Computed values

La2Cu4GeSb3 (space group P-4m2) by revTPSS (remark: doubtful: it includes the strain energy of another functional's geometry) -> formation energy -0.6 eV/atom
Cd₂PbSeTe₂ (space group I4/mmm) by PBEsol -> elastic constant C33 106.6 GPa, elastic constant C44 18.42 GPa, Poisson's ratio (Hill average) 0.302, longitudinal speed of sound in a polycrystal 3.368 km/s, transverse speed of sound in a polycrystal 1.794 km/s, elastic Debye temperature 198.1 K
CdZn5STe3Se2 (space group Pm) by GLLB-SC -> mean electron effective mass 0.11 m_e
SnNa₂I₄ (space group Cmmm) by WC -> elastic Debye temperature 123.0 K
C₈H₉NO (space group P-1) by HSE06+D3 -> lattice constant a 6.613 Å, lattice constant b 6.791 Å, lattice constant c 7.882 Å, density 1.302 g/cm³, mean distance to the nearest neighbour 1.121 Å; vs measured: a = 6.551, b = 6.919, c = 8.027 Å (single crystal, 153 K, single-crystal X-ray diffraction, on the paper's own axes)
Al₂CaTe₄ (space group I422), +1% equibiaxial strain in (110) by HSE06 -> computed smallest direct gap 2.168 eV, energy relative to the unstrained cell 1.311 meV/atom, mean in-plane stress, positive in tension 0.674 GPa
Al₂AuPd (space group P-3m1) by r²SCAN -> density of states within about 0.2 eV of the Fermi level 0.441 states/eV per atom, mean Fermi velocity 8.412 10⁵ m/s
tin niobate (space group C2/c), -2.4% [100] uniaxial strain by r²SCAN -> volume 13 Å³/atom; vs measured: unstrained SnNb2O6 (C2/c): volume 12.87 Å³/atom (diffraction)
PdNiPt₈La₂ (space group P6/mmm), +2% equibiaxial strain in (10-10), other strain components zero by PBEsol -> computed band gap 0.0 eV
TiCrIr6 (space group P4/mmm) by mTASK -> net magnetic moment 0.2 μB/atom
PtSrH₄ (space group Immm) by PET-OMat-S (machine-learned potential) -> volume 13 Å³/atom
Mo₅MgTe₈ (space group F-43m) by r²SCAN -> shear modulus (Hill average) 24.03 GPa, Young's modulus (Hill average) 65.80 GPa, elastic constant C11 112.9 GPa, elastic constant C12 69.28 GPa, elastic constant C44 25.65 GPa
KCsNH₅ (space group Cm) by r²SCAN -> volume 18 Å³/atom
Cu₃Ag₅ (space group Amm2) by PET-OMAD-S (machine-learned potential) (remark: without LO-TO splitting) -> highest zone-center phonon frequency 217 cm-1
In2Ga4P3Sb3 (space group P3m1) by PBEsol -> formation energy -0.1 eV/atom
Y₂Ti₆N (space group P-3m1), pressure: 4.5 GPa by r²SCAN -> volume 18 Å³/atom